Simulation summary

| compound | symmetry | system | functional | remark | result | experiment |
|---|---|---|---|---|---|---|
| orthorhombic Sc3P2S | Immm | (001)-oriented surface | r2SCAN | - | work function φ 3.36 eV | - |
| rhombohedral FePd3 | R-3m | - | r2SCAN | - | highest magnetic moment on any atom 3.57 μ_B; magnetisation μ_0M 0.88 T; abs(P(E_F)) 51 %; energy gain of the FM state over the most stable alternative spin configuration 82 meV per magnetic atom | FePd3 (Cu3Au type (L1_2), Pm-3m): saturation moment per atom 0.975 μB; FePd3 (Cu3Au type, Pm-3m): ordered moment 3.1 μB (for Fe, atomically ordered, neutron diffraction) |
| tetragonal CoMnO2 | I-42d | - | r²SCAN+U | - | mean atomic volume 12.5 A^3/atom | - |
| beta-cristobalite SiO2 | I-42d | - | r²SCAN, of the electrons alone, at long wavelengths | - | birefringence δ 0.003; index of refraction 1.460 | SiO2 (amorphous): refractive index 1.46 (infrared); SiO2 (quartz, P3121): size of the birefringence 0.009 (approximate value) |
| monoclinic HBO2 | P21 | - | r2SCAN | - | crystallographic density D_x 2.61 g/cm3; formation energy with respect to competing phases 47 meV per atom; crystal binding energy relative to isolated atoms 5.51 eV per atom | HBO2 (metaborite, cubic, P-43n): density 2.489 g/cm³ (calculated from X-ray cell) |
| orthorhombic FeGeS | Pmn21 | - | HSE06 | - | calculated band gap 1.28 eV | - |
| orthorhombic SbOF | P212121 | - | r²SCAN+D4 | - | crystallographic density D_x 5.21 g/cm3; formation energy with respect to competing phases 27 meV per atom | - |
| tetragonal YZr2Pt2AuSb4 | I-42d | - | r2SCAN | - | mean atomic volume 22.1 A^3/atom | - |
| hexagonal LaSi2 | P6/mmm | - | isotropic Eliashberg theory in PBEsol | - | superconducting transition temperature from isotropic Eliashberg theory 10.2 K | LaSi2 (I41/amd): superconducting temperature 2.3 K (from the heat capacity) |
| tetragonal Ag2BeGeTe4 | I-4 | temperature: 600, bands: hse06, carriers: electrons, doping: 19 | strained cells' stresses (r²SCAN+rVV10) | - | P-wave modulus M as provided to AMSET 76 GPa | - |
| cubic TiAuAl | F-43m | carriers: holes | PBEsol, with the gap widened to HSE06's | - | ion-clamped dielectric constant (E_g increased to the HSE06 value) 20.9; static permittivity ε_s (HSE06-corrected band gap) 25.2 | - |
| triclinic NbSbF10 | P-1 | (010)-oriented surface | r²SCAN+rVV10 | - | surface energy per unit area 0.11 J m-2 | - |
| orthorhombic SrCN2 | Pnnm | - | r²SCANh | - | formation enthalpy -0.98 eV per atom | SrCN2 (phase not stated): formation enthalpy -72.5 kcal/mol (298 K) |
| cubic ZrAuAl | F-43m | temperature: 300 | derived from AMSET without the carriers' screening of phonons (r²SCAN's bands fitted to HSE06's, with spin-orbit coupling), and from the phonons' Boltzmann equation (r²SCAN) | - | peak p-type ZT at 900 K with the lattice thermal conductivity scaled from 300 K 0.67 | - |
| orthorhombic TiNb2Al | Ama2 | - | r2SCAN | the magnetic order is undecided | highest magnetic moment on any atom 0.22 μ_B; magnetisation μ_0M 0.08 T; abs(P(E_F)) 1 %; energy gain of the FM state over the most stable alternative spin configuration 0.0 meV per magnetic atom | - |
| monoclinic NdScTe6 | Pm | - | r²SCAN+rVV10 | 4f levels left out | calculated band gap 0.00 eV | - |
| cubic W4O7 | Fd-3m | - | r²SCAN+U | - | bulk modulus B 264 GPa | - |
| cubic Th3P4 | I-43d | - | TASK | - | calculated E_g,dir^TASK − E_g,fund^TASK 0.06 eV | - |
| rhombohedral CdSb2Se2S2 | R-3m | gap: G0W0, wavelength: 365, period: 100, width: 30, height: 150 | Meep, on r²SCAN+D4 with the gap of G0W0 from r²SCAN | - | extinction ratio of the wire-grid polariser at a wavelength of 365 nm 54.3 dB; optical transmission through the wire-grid polarizer (WGP) at 365 nm 57 % | - |
| orthorhombic K3CuSn2Si2 | Pmmn | (110)-oriented surface | r2SCAN | may be polar | surface energy per unit area 0.33 J m-2 | - |
| orthorhombic Ca3Pd3Al | Cmcm | - | r2SCAN | - | crystallographic density D_x 4.96 g/cm3; crystal binding energy relative to isolated atoms 3.90 eV per atom; total DOS at the Fermi energy 0.448 per eV per atom | - |
| Ni4BeSi | C2/m | (201) surface, no spin | r2SCAN | - | surface energy per unit area 2.36 J m-2 | - |
| monoclinic BaSrMg2Zn2P4 | P21/m | - | r²SCAN+rVV10 | - | mean atomic volume 22.0 A^3/atom | - |
| KGaV2O7 | P21 | - | r²SCAN+U | - | Γ_4ph/Γ_total of heat-carrying phonons at room temperature (r2SCAN+U, BTE) 28.6 % | - |
| trigonal CuNiSe2 | P-3m1 | - | r2SCAN | - | bulk modulus B 98 GPa | - |
| tetragonal Pb2PoTe | I41/amd | - | r²SCAN+rVV10 | - | magnetic moment 0.00 μB/atom | - |
| monoclinic Mo3AlGe3Si2 | C2 | - | Meep, on r²SCAN | - | extinction ratio of the wire-grid polariser at a wavelength of 365 nm 59.3 dB; optical transmission through the wire-grid polarizer (WGP) at 365 nm 58 % | - |
| trigonal RbHg2AlTe4 | P3121 | temperature: 300 | Boltzmann equation in r²SCAN | - | average κ_L at room temperature (BTE, r2SCAN) 0.32 W m-1 K-1; worst-direction phonon thermal conductivity k_ph at room temperature (Boltzmann transport, r2SCAN) 0.20 W m-1 K-1; κ_L anisotropy (max/min) at room temperature from the r²SCAN phonon BTE 1.97; mean relative phonon linewidth at room temperature (r2SCAN) 4.0 %; relative coherence contribution to the lattice thermal conductivity at room temperature (r2SCAN) 30 % | - |
| tetragonal ScFeCo4ZnGa | I41md | - | PBEsol | - | magnetic moment 0.53 μB/atom | - |
| monoclinic InGa2Se3S | Cc | - | r²SCAN+rVV10 | - | magnetic moment 0.00 μB/atom | - |
| triclinic Tl2HgS2 | P-1 | - | r²SCAN+rVV10 | - | formation enthalpy -0.32 eV per atom | - |
| tetragonal Ge4SiO4TeSe5 | P-4 | - | r2SCAN | - | bulk modulus B 13 GPa | - |